Within r²SCAN, MAB phase manganese aluminum boride is found to have a thermal expansion at 300 K (a) of 7.6 ppm/K, a thermal expansion at 300 K (b) of 8.1 ppm/K and a thermal expansion at 300 K (c) of 21.0 ppm/K. Within r²SCAN, ScFe6Ga6 (Immm, #71) is found to have a thermal expansion at 300 K (a) of 13.6 ppm/K, a thermal expansion at 300 K (b) of 13.4 ppm/K and a thermal expansion at 300 K (c) of 13.3 ppm/K. Within r²SCAN, YNiSi3 (Cmmm, #65) is found to have a thermal expansion at 300 K (a) of 10.2 ppm/K, a thermal expansion at 300 K (b) of 5.6 ppm/K and a thermal expansion at 300 K (c) of 12.0 ppm/K. HfSiO4 (I41/amd) was studied in r²SCAN, where its thermal expansion at 300 K (a) equals 2.1 ppm/K, its thermal expansion at 300 K (b) equals 2.1 ppm/K and its thermal expansion at 300 K (c) equals 4.3 ppm/K. Experimentally, HfSiO4 (I41/amd) has a linear thermal expansion coefficient of 3.2 10⁻⁶/K (in the basal plane, 298 to 1073 K, high-temperature XRD) and a linear thermal expansion coefficient of 4.9 10⁻⁶/K (along c, 293 to 793 K, quoted from Bayer). Within r²SCAN, Zr5Sn3B (P63/mcm, #193) is found to have a thermal expansion at 300 K (a) of 7.4 ppm/K, a thermal expansion at 300 K (b) of 7.4 ppm/K and a thermal expansion at 300 K (c) of 9.1 ppm/K. Within r²SCAN, Nb5B6 (Cmmm, #65) is found to have a thermal expansion at 300 K (a) of 4.1 ppm/K, a thermal expansion at 300 K (b) of 5.6 ppm/K and a thermal expansion at 300 K (c) of 6.0 ppm/K. Si3C (P-4m2, #115) was studied in r²SCAN, where its thermal expansion at 300 K (a) equals 2.5 ppm/K, its thermal expansion at 300 K (b) equals 2.5 ppm/K and its thermal expansion at 300 K (c) equals 4.0 ppm/K. Within r2SCAN+U, Ba3NiO4 (R-3, #148) is found to have a thermal expansion at 300 K (a) of 12.5 ppm/K, a thermal expansion at 300 K (b) of 12.5 ppm/K and a thermal expansion at 300 K (c) of 25.0 ppm/K. SrAu3In3 (Pmmn, #59) was studied in r²SCAN, where its thermal expansion at 300 K (a) equals 22.0 ppm/K, its thermal expansion at 300 K (b) equals 21.0 ppm/K and its thermal expansion at 300 K (c) equals 11.9 ppm/K. Within r²SCAN, Pd5AgP (P4/mmm) is found to have a thermal expansion at 300 K (a) of 12.9 ppm/K, a thermal expansion at 300 K (b) of 12.9 ppm/K and a thermal expansion at 300 K (c) of 13.9 ppm/K. ordered Hf0.5Zr0.5O2 (P21, #4) was studied in r²SCAN, where its thermal expansion at 300 K (a) equals 5.4 ppm/K, its thermal expansion at 300 K (b) equals 6.6 ppm/K and its thermal expansion at 300 K (c) equals 8.5 ppm/K. Within r²SCAN, Ti6C2N (P42/mnm, #136) is found to have a thermal expansion at 300 K (a) of 5.3 ppm/K, a thermal expansion at 300 K (b) of 5.3 ppm/K and a thermal expansion at 300 K (c) of 5.6 ppm/K. Within r2SCAN+U, Sr3NiScO6 (C2/c) is found to have a thermal expansion at 300 K (a) of 15.0 ppm/K, a thermal expansion at 300 K (b) of 15.3 ppm/K and a thermal expansion at 300 K (c) of 5.4 ppm/K. Within r²SCAN, C40 niobium disilicide is found to have a thermal expansion at 300 K (a) of 7.4 ppm/K, a thermal expansion at 300 K (b) of 7.4 ppm/K and a thermal expansion at 300 K (c) of 7.3 ppm/K. When it is measured, the linear thermal expansion coefficient is 8.4 10⁻⁶/K (298 K). Within r²SCAN, Sc2Ni2Sn (P4/mbm, #127) is found to have a thermal expansion at 300 K (a) of 9.1 ppm/K, a thermal expansion at 300 K (b) of 9.1 ppm/K and a thermal expansion at 300 K (c) of 20.0 ppm/K. plattnerite (lead dioxide) was studied in r²SCAN, where its thermal expansion at 300 K (a) equals 3.1 ppm/K, its thermal expansion at 300 K (b) equals 3.1 ppm/K and its thermal expansion at 300 K (c) equals 6.8 ppm/K. Measurements on it find a linear thermal expansion coefficient of 8.4 10⁻⁶/K (rutile, in the basal plane, 298 K) and a linear thermal expansion coefficient of 9.3 10⁻⁶/K (rutile, along c, 298 K).